First-principles data

Calculations on ZrTiInN [P6̄m2, no. 187] with SevenNet-0 (machine-learned potential) yield a formation energy from the elements of -1.10 eV atom⁻¹.

With SCAN, we obtain for WV₃O₈ [Pmm2, no. 25] (remark: doubtful: it includes the strain energy of another functional's geometry) a formation energy from the elements of -2.44 eV atom⁻¹.

With rev-vdW-DF2, we obtain for TiSi2-type TiGe₂ (remark: doubtful: it includes the strain energy of another functional's geometry) a formation energy from the elements of -0.46 eV atom⁻¹.

Calculations on Na₃AsS₄ [P4̄2₁c, no. 114] with DFT (PBEsol) yield a formation energy from the elements of -0.77 eV atom⁻¹.

Calculations on CdSnAsP [Cc, no. 9] with DFT (r2SCAN) yield a formation energy from the elements of -0.19 eV atom⁻¹.

With MACE-MPA-0 (machine-learned potential), we obtain for an isolated sheet of BiSc₃Se₂Te₂S₂ a formation energy from the elements of -1.24 eV atom⁻¹.

With r2SCAN+rVV10, we obtain for LaYRh₆B₂ [P4/mmm, no. 123] a formation energy from the elements of -0.77 eV atom⁻¹.

With DFT (PBE), we obtain for Mg3B2S6 [Pnnm] a formation energy from the elements of -0.93 eV atom⁻¹.

Calculations on MgZnIn₄O₈ [F4̄3m, no. 216] with MACE-MPA-0 (machine-learned potential) yield a formation energy from the elements of -1.85 eV atom⁻¹.

With DFT-LDA, we obtain for Fe₃Sn [Fm3̄m, no. 225] (remark: doubtful: it includes the strain energy of another functional's geometry) a formation energy from the elements of 0.13 eV atom⁻¹.

Experimentally, MoTe2 (P21/m) has a formation enthalpy of -0.2902 eV/atom (powder, 298.15 K, quoted from O'Hare and Hope). Calculations on 1T'-MoTe₂ with rev-vdW-DF2 (remark: doubtful: it includes the strain energy of another functional's geometry) yield a formation energy from the elements of -0.23 eV atom⁻¹.

Calculations on ordered Ga₀.₅Al₀.₅P [R3m, no. 160] with PET-OMAD-S (machine-learned potential) yield a formation energy from the elements of -0.48 eV atom⁻¹.

Calculations on YScInN₃ [I4mm, no. 107] with SevenNet-0 (machine-learned potential) yield a formation energy from the elements of -1.12 eV atom⁻¹.

With DFT (PBE), we obtain for ScAlO3 perovskite [Pnma] (remark: doubtful: it includes the strain energy of another functional's geometry) a formation energy from the elements of -3.26 eV atom⁻¹.

With DFT-LDA, we obtain for Ag2NiSn [P4/nmm] (remark: doubtful: it includes the strain energy of another functional's geometry) a formation energy from the elements of -0.05 eV atom⁻¹.

Calculations on μ-Ta₆Fe₇ with SevenNet-l3i5 (machine-learned potential) yield a formation energy from the elements of -0.25 eV atom⁻¹.